compound & space group & case & functional & remark & result & lab value \\
\hline
HgAlGaTe2Se2 & P1 & - & GGA-PBEsol & - & m_e* 0.12 m₀ & - \\
HfTi5N6 & P4/mmm & neutral Hf-on-Ti antisite (site 2 of 3), 48-atom cell & r²SCAN & - & DOS near E_F (about ±0.4 eV) 0.401 states/eV per atom & - \\
LaRhGa & P4/nmm, #129 & - & r²SCAN+D3(BJ)+SOC & - & E_f -0.8 eV per atom & - \\
SrCuBiS3 & P21/m & (010) surface, 7.9 Å film & PBEsol+D3(BJ) & - & theoretical energy gap 1.2 eV & - \\
beta-MgMoO₄ & - & Cd incorporated on the Mg sublattice (site 2 of 2), 1 of 8 replaced & HSE06 & - & theoretical largest gap near E_F 5.350 eV; theoretical E_LUMO − E_HOMO 5.350 eV & undoped MgMoO4 (C2/m): band gap = 4.97 eV (single crystal, optical absorption edge) \\
hexagonal KLiSO₄ & - & - & HSE06 & - & theoretical largest gap near E_F 7.194 eV; theoretical E_LUMO − E_HOMO 7.194 eV & - \\
Au₂In₂BiSb & P4̄m2, #115 & neutral In vacancy defect (site 2 of 2), 24 atoms per supercell & r²SCAN & - & average outward displacement of the defect's nearest neighbors 0.056 Å; maximum host-atom displacement Δr_max 0.201 Å & - \\
CsS₃ & P1̄, #2 & - & HSE06 & - & cell parameter a 4.876 Å; unit-cell edge length b 9.498 Å; cell length c 11.60 Å; density 2.860 g/cm^3; nearest-neighbor distance averaged over all atoms 2.421 Å; minimum nearest-neighbour distance 2.026 Å & a = 4.658, b = 9.174, c = 11.537 Å (single crystal, 293 K, single-crystal X-ray diffraction, on the paper's own axes), density = 3.076 g/cm³ (triclinic) \\
RbTlAu₂I₄ & I222, #23 & - & optB88-vdW & doubtful & orientationally averaged effective hole mass (harmonic average) 1.367 m₀ & - \\
WMo2Se4Te2 & Cm & sheet, 2 layers & r²SCAN & doubtful & IP 5.6 eV & - \\
PdHF₆ & C2/m, #12 & neutral Pd self-interstitial, 32 atoms per supercell & HSE06+D3(BJ) & - & DOS near E_F (about ±0.4 eV) 0.210 states/eV per atom & - \\
Y₂RhSn & P2₁/m, #11 & (100) surface plane, t_film = 17.4 Å & LDA & - & DOS near E_F (about ±0.2 eV) 0.717 states/eV per atom & - \\
Ni₅Co₃Cu₃ & Cm, #8 & - & GGA-PBEsol & - & theoretical energy gap 0.0 eV & - \\
XA-type Mn₂FeAl & - & (110) surface plane, t_film = 4.0 Å & GGA-PBEsol & doubtful & DOS near E_F (about ±0.2 eV) 1.109 states/eV per atom; spin polarization near the Fermi level -22.27 %; maximum local spin moment 2.503 Bohr magnetons & - \\
Sr4Hf3TiO12 & P-1 & neutral Sr vacancy (8-fold site), 40-atom cell & optB88-vdW & doubtful: the moment doesn't fit the electron count, so bands are partly filled on this k-mesh & net spin magnetic moment per cell 1.778 Bohr magnetons; maximum local spin moment 0.392 Bohr magnetons & - \\
PbCd₄S₃Se₂ & C2/m, #12 & As incorporated on the Se sublattice, 1 of 10 replaced & HSE06 & doubtful: the k-points may have missed a band edge, or a crossing of bands & theoretical largest gap near E_F 0.842 eV; theoretical E_LUMO − E_HOMO 0.000 eV & - \\
Sc₆InGa₅ & Immm, #71 & - & AM05 & - & DOS near E_F (about ±0.4 eV) 0.617 states/eV per atom & - \\
ordered Cd₀.₆Zn₀.₄S₀.₄Se₀.₆ & R3m, #160 & (112̄0) surface plane, t_film = 4.1 Å & PET-MAD-S 1.6 (machine-learned potential) & - & specific surface energy 0.3 J/m² & - \\
RhMn₃Te₈ & R3̄m, #166 & two-dimensional crystal, 1-layer slab & GGA-PBEsol & doubtful: it includes the strain energy of another functional's geometry & E_f -0.1 eV per atom & - \\
Fe₂Pd₈Al & C2/m, #12 & - & GGA-PBEsol & - & E_f -0.3 eV per atom & - \\
CuAsSe & Pnma, #62 & Ge incorporated on the As sublattice, 1 of 8 replaced & r²SCAN & - & ΔE_sub -0.2 eV & - \\
ordered Cd₂Ge₀.₅Si₀.₅O₄ & P2/m, #10 & neutral O vacancy defect (next to 1 Si), 28 atoms per supercell & GW (G₀W₀@r²SCAN) & doubtful & theoretical largest gap near E_F 0.755 eV & - \\
CaBiS₂Cl & C2/m, #12 & (100) surface plane, t_film = 13.2 Å & GGA-PBEsol & - & IP 5.5 eV & - \\
CdAl₂S₃Se & P1, #1 & neutral Al self-interstitial, relative to the pure elements, supercell of 35 atoms & MACE-MPA-0+D3(BJ) (machine-learned potential) & - & formation enthalpy 2.3 eV & - \\